Calculated properties

formula	symmetry	case	theory	remark	result	experimental value
SrBi2O6	P-31m	at 3 GPa	HSE06 hybrid DFT	-	computed smallest direct gap 3.005 eV	-
Cd₂SiS₄	I4̄2m	+3% uniaxial strain along [100], other dimensions held	PET-OMat-S (machine-learned potential)	-	energy relative to the unstrained cell 3.311 meV/atom; uniaxial stress, positive in tension 1.371 GPa	-
In₆PN₄Sb	P3m1	-	MS1	-	volume 20 Å³ per atom	-
InAu₂Hf	P4/mmm	-	DFT (PBEsol)	-	resistivity times mean free path, ρλ (in the basal plane) 8.397 10⁻¹⁶ Ω m²; resistivity times mean free path, ρλ (along c) 14.14 10⁻¹⁶ Ω m²	-
galena (PbS)	Fm3̄m	+2% biaxial strain in the (111) plane	DFT (PBEsol)	-	lowest optical phonon at the zone centre (negative if imaginary) 46.24 cm⁻¹	-
SiGe	P3m1	+4.5% biaxial strain in the (0001) plane	Tersoff (force field)	without LO-TO splitting	highest zone-center phonon frequency 424 cm⁻¹	Si0.5Ge0.5 (diamond-type random alloy, Fd-3m): highest zone-centre phonon = 490 cm⁻¹ (film, 300 K, Raman scattering)
Ga₃SbN₃As	P3m1	-	DFT (PBEsol)	-	formation energy -0.1 eV per atom	-
CuAu-ordered CuInS2	P-4m2	+3% biaxial strain in the (110) plane	revTPSS	-	computed band gap 0.0 eV	unstrained CuInS2 (chalcopyrite, I-42d): band gap = 1.53 eV (300 K)